With DFT-LDA, we obtain for CdSnS2 (space group P4mm) a mean Fermi velocity of 3.907 10⁵ m/s.
Calculations on ZrSiO4 (space group F-43m) with DFT (PBE) yield a volume of 23.8 Å³ per atom. Measurements on ZrSiO4 (I41/amd) find a volume of 10.97 Å³/atom (diffraction).
Calculations on rhombohedral Bi2Se3 with PET-OMAD-S+D3(BJ) (machine-learned potential) (remark: without LO-TO splitting) yield a highest zone-center phonon frequency of 184 cm⁻¹. Experimentally, it has a highest zone-centre phonon of 178 cm⁻¹ (at 4 K, by Raman scattering, on a single crystal).
Calculations on wurtzite CuH (-1% biaxial strain in the (10-10) plane) with CHGNet 0.3.0 (machine-learned potential) yield a lowest optical phonon at the zone centre (negative if imaginary) of 15.27 cm⁻¹.